DFT results

crystal; space group; method; result; experimental value
AuSnF8; C2/m; r2SCAN; computed smallest valence-to-conduction band separation at the same k-point 1.20 eV; -
CsK5As2; P3m1; HSE06; computed smallest valence-to-conduction band separation at the same k-point 0.79 eV; -
La2SiO4Se; P2/c; PBE; E_form -2.99 eV atom⁻¹; -
cobaltous sulfate (CoSO4); I-4; r2SCAN+U; V/N 15.3 Å³/atom; CoSO4 (Pnma): volume = 11.45 Å³/atom (diffraction)